Simulation summary

At the GGA-PBEsol level, cubic CuInGa4O8 (space group F-43m) shows a largest normal-mode wavenumber at the simulation cell's Brillouin-zone center of 695.0 1/cm, a highest spin moment of any atom of 0.071 μB, a Hill-averaged Poisson ratio of 0.361, a longitudinal wave speed cL in a polycrystal of 6.195 km s⁻¹, an aggregate shear-wave velocity VS of 2.889 km s⁻¹ and an elastic Debye temperature θD of 437.0 K.
At the r²SCAN+SOC level, rhombohedral Zr2Mo3Al (space group R-3m) shows a volume of 17.9 Å3/atom.
According to PET-OMat-S (machine-learned potential), monoclinic ordered CdS0.8Se0.2 (space group Cm) (+1.5% uniaxial strain along [010]) has an E(ε) − E(0) of 0.941 meV per atom and a uniaxial stress (tension positive) of 0.723 GPa.
According to GGA-PBEsol, Mn3Ir (space group Pm-3m) has a ρ of 13.01 g/cm³, an average nearest-neighbor distance of 2.526 Å, a lattice parameter along the a axis of 3.572 Å and a mean distance between the iridium site and the 12 closest atoms of 2.526 Å. In the lab, it shows a = 3.77 Å. In the lab, Mn3Ir (L12 (AuCu3 type), Pm-3m) shows a density of 11070 kg/m³.
At the MACE-MPA-0 (machine-learned potential) level, tetragonal PdCu2Ga (space group P4/mmm) (remark: without LO-TO splitting) shows a highest-frequency Γ mode without LO–TO splitting of 205 1/cm.
At the r²SCAN+rVV10 level, tetragonal Cd2Hg2ZnS5 (space group I-4m2) shows a conduction-band effective mass of 0.10 m₀.
At the HSE level, monoclinic PbHg3Se2Te2 (space group Cm) shows a conduction-band effective mass of 0.22 m₀.
According to rSCAN, Zr4C3N (space group P4/mmm) (remark: doubtful: it includes the strain energy of another functional's geometry) has an enthalpy of formation of -1.34 eV atom⁻¹.